DFT results

Calculations on AlGa$_3$P$_4$ [P$\bar{4}$m2] with PET-OMAD-S+D3(BJ) (machine-learned potential) yield a K$_0$ of 85 GPa.
With PET-OMat-S (machine-learned potential), we obtain for anatase-type tin dioxide [I4$_1$/amd] (uniaxial strain ∥ [110]: -3%) an energy difference ΔE with respect to the unstrained lattice of 4.275 meV atom⁻¹ and a tension-positive uniaxial stress of -3.141 GPa.
As measured, GeO2 (P3221) has a volume of 13.53 Å³/atom (diffraction). Calculations on hexagonal germanium dioxide with rigid-ion Morse (force field) yield an atomic volume of 16.6 Å3/atom.
With TPSS, we obtain for GaIn$_5$As$_6$ [Cm] an atomic volume of 28.2 Å3/atom.
Calculations on wurtzite indium phosphide (uniaxial strain ∥ [1$\bar{1}$00]: +1.6%) with GFN1-xTB (tight binding) yield an energy difference ΔE with respect to the unstrained lattice of 1.542 meV atom⁻¹ and a tension-positive uniaxial stress of 1.169 GPa.
Experiment gives FePO4 (phase not stated) a formation enthalpy of -1297.5 kJ/mol (298 K). Calculations on FePO$_4$ (iron phosphate) [Cmcm] with DFT (PBE) (remark: not the ground state) yield a formation enthalpy of -1.77 eV/atom.
With Tersoff (force field), we obtain for SiGe$_7$ [Amm2] (uniaxial strain ∥ [010]: +2%) (remark: without LO-TO splitting) a highest optical phonon frequency at Γ of 413 1/cm.
With DFT (r2SCAN), we obtain for CaNaBr$_3$ [Pm$\bar{3}$m] (remark: doubtful) a reciprocal of the direction-averaged inverse hole effective mass of 1.434 m_0.
As measured, CrAs (zincblende, F-43m) has a saturation moment per atom of 1.5 μB (film, 300 K, epitaxial on GaAs(001), field in plane, SQUID magnetometry). With DFT (PBE), we obtain for orthorhombic chromium arsenide a total magnetic moment per atom of 0.00 μ_B/atom.
With DFT (PBEsol), we obtain for NbZr$_6$N$_7$ [R$\bar{3}$m] (-1% (0001) biaxial strain) an atomic volume of 11.5 Å3/atom.
Calculations on PbCdAg$_2$ [Fm$\bar{3}$m] with DFT (PBEsol) yield an atomic volume of 20.8 Å3/atom.
Calculations on TiHfSbP [P$\bar{3}$m1] (ordered, space group P3m1, 10% unlike pairs) with SevenNet-l3i5 (machine-learned potential) yield a ΔE relative to the P63mc configuration of 1.226 meV atom⁻¹.
With GFN1-xTB (tight binding), we obtain for Ge$_9$Si [I$\bar{4}$m2] (+2.4% shear deformation between [001] and [100]) (remark: without LO-TO splitting) a highest optical phonon frequency at Γ of 315 1/cm.
With DFT (PBEsol), we obtain for Li2CrFeO4 [I-4m2] a density of states within about 0.2 eV of the Fermi energy of 0.596 states/eV per atom, a degree of spin polarisation around E$_F$ of -14.41 % and a largest local spin magnetic moment μ$_{spin}$ of 3.588 μB.
With PBE+SOC, we obtain for Cu$_4$Cl$_3$Br [P3m1] an electron effective mass of 0.21 m_0.
With PBE+D3(BJ), we obtain for SnSeS [P1] (+0.5% (001) biaxial strain) an electron effective mass of 0.31 m_0.